First-principles data

TlAuS2 in Cmcm, #63 by HSE06 => calculated smallest direct gap 1.46 eV, calculated electronic band gap E_g with SOC included 0.87 eV
PbCu2O4 in I4_1/a, #88 by r²SCAN => crystallographic density D_x 8.65 g/cm³, signed distance to the hull of all other phases (positive above) 4 meV/atom
Sr(VO)2(PO4)2 in Fdd2, #43 by r2SCAN+U => crystallographic density D_x 3.96 g/cm³, signed distance to the hull of all other phases (positive above) -4 meV/atom
Cu2GeSb2S6 in P-42c, #112 by optB86b-vdW => formation energy from the elements -0.29 eV atom⁻¹
LiMnTe2 in P3m1, #156 by r²SCAN (remark: the magnetic order is undecided) => largest site-resolved magnetic moment 4.20 μ_B, magnetization 0.39 T, abs(P(E_F)) 48 %, FM stabilisation energy against the most favourable competing order 1 meV per magnetic atom
Zr2OSe3 in P2_1/m, #11 by r2SCAN+rVV10 => volume per atom 21.8 Å³/atom
Rb10MoAs14O2S2I2 in P1, #1 by r2SCAN+rVV10 => net magnetization 0.00 μB per atom
CoRhBi2 in Pmm2, #25 by r2SCAN+rVV10 => net magnetization 0.47 μB per atom
NiMn2Te4 in P21/c by r2SCAN+rVV10 => formation energy from the elements -0.34 eV atom⁻¹
Ti2ReAl in Cmcm, #63, double counting: fixed, bands: r2scan, kelvin: 600 by r2SCAN+DMFT at 600 K with a fixed double counting, paramagnetic => band gap of the paramagnetic state from DMFT 0.0 eV, DMFT mass renormalization 1.11, γ_DMFT per f.u. 1.9 mJ/(mol K²), largest PM-state long-lived site magnetic moment along one axis calculated with DMFT 0.07 μ_B, largest DMFT instantaneous on-site magnetic moment (z component) 1.58 μ_B
GdIn3O6 in P-3m1, #164 by r²SCAN => largest site-resolved magnetic moment 6.86 μ_B, magnetization 0.00 T, FM stabilisation energy against the most favourable competing order -4 meV per magnetic atom
Y2Mn2O7 in Fd-3m by r2SCAN+U => largest site-resolved magnetic moment 2.71 μ_B, magnetization 0.57 T, FM stabilisation energy against the most favourable competing order 5 meV per magnetic atom; vs experimental value: saturation moment per atom 0.4818 μB (powder, 5 K, magnetization versus field)